DFT results

* γ-phosphorus(V) nitride (Imm2, no. 44): r²SCAN mean atomic volume 9 A^3/atom [experiment: volume = 9.25 Å³/atom (diffraction)]
* trigonal MgFe3Al2 (P-3m1, no. 164): r²SCAN net magnetic moment μ 1.2 μ_B/atom
* InGeSe (R-3m): r2SCAN+rVV10 elastic shear modulus 20 GPa, elastic modulus 51 GPa
* triclinic Gd3Y13O23 (P1, no. 1), (1-31)-oriented surface: r²SCAN γ_surf 1.0 J m⁻²
* orthorhombic vanadium(IV) oxide (VO2) (Pmn2_1, no. 31): r2SCAN+U ΔHf -2.5 eV/atom [experiment: VO2 (II): formation enthalpy = -721 kJ/mol (298 K)]
* triclinic Cs2Se2O7 (P1, no. 1): r²SCAN density 3.57 g cm⁻³, cohesive energy 3.59 eV/atom
* monoclinic PdSi6 (P2_1/m, no. 11): r²SCAN mean atomic volume 19 A^3/atom
* monoclinic Au2GaSi2 (P2_1/m, no. 11): PET-MAD, harmonic, on a structure that the potential relaxed and DFT didn't lowest Γ-point optical phonon frequency from a machine-learned potential (negative if imaginary) 9 cm-1, ω_max(Γ) (MLIP, no LO-TO splitting) 527 cm-1, lowest phonon frequency at cell-doubling wavevectors from a machine-learning potential (negative if imaginary) 4 cm-1, imaginary soft-mode frequency from an ML potential (most negative value, 0 if none) 0 cm-1, MLIP maximum phonon frequency 527 cm-1, average phonon frequency from a machine-learning interatomic potential 193 cm-1
* trigonal VRu3Si2 (P-3m1, no. 164), double counting: fixed, bands: r2scan, kelvin: 600: r2SCAN+DMFT at 600 K with a fixed double counting, paramagnetic calculated paramagnetic-phase band gap from dynamical mean-field theory 0.0 eV, largest long-time local moment (z component, paramagnetic DMFT) 0.74 Bohr magnetons, largest instantaneous local magnetic moment along one axis from DMFT 1.89 Bohr magnetons
* tetragonal yttrium monocarbide (YC) (I4/mmm, no. 139): r2SCAN+rVV10 density 4.77 g cm⁻³, formation energy with respect to competing phases 296 meV atom⁻¹, cohesive energy 6.21 eV/atom, N(EF) 0.37 per eV per atom
* monoclinic LiMn2Pd3 (C2/m, no. 12): r²SCAN density 8.37 g cm⁻³, formation energy with respect to competing phases 8 meV atom⁻¹, cohesive energy 3.89 eV/atom, N(EF) 0.27 per eV per atom
* trigonal ordered Sc0.8Al0.2N (P3m1, no. 156): r²SCAN density 4.03 g cm⁻³, formation energy with respect to competing phases 135 meV atom⁻¹, cohesive energy 6.30 eV/atom